DFT results

Zr$_{2}$SeS$_{2}$ (C2/m, No. 12) by r²SCAN -> shear modulus 47 GPa, elastic modulus 117 GPa
G-phase Mn$_{6}$Ni$_{16}$Si$_{7}$ by r²SCAN -> bulk modulus K 180 GPa
H$_{10}$B$_{2}$N$_{2}$ (Pc, No. 7) by r²SCAN -> bulk modulus K 14 GPa
InP by r2SCAN+rVV10 with independent particles and HSE06's gap -> spread of the absorption onset energy E$_{onset}$ between polarisations 0.00 eV, ion-clamped dielectric constant within the independent-particle approximation (IPA) 9.13, optical absorption coefficient α at 589 nm 4.82 per μm; vs expt.: electronic permittivity = 9.61 (cubic)
Gd2Ni2In (Cmmm) by r2SCAN, with independent particles -> k$_{film}$(365 nm) 2.56, refractive index n of the film at 365 nm 2.17
SmAuGa (Pnma, No. 62) by r²SCAN -> shear modulus 48 GPa, elastic modulus 123 GPa
Hf6RuSb2 (P-62m), (11-21) surface by r²SCAN -> E$_{surf}$ 1.7 J/m²
LiVSi2O6 (C2/c) by r2SCAN+U -> atomic volume 10 Å^3/atom; vs expt.: volume = 10.33 Å³/atom (diffraction)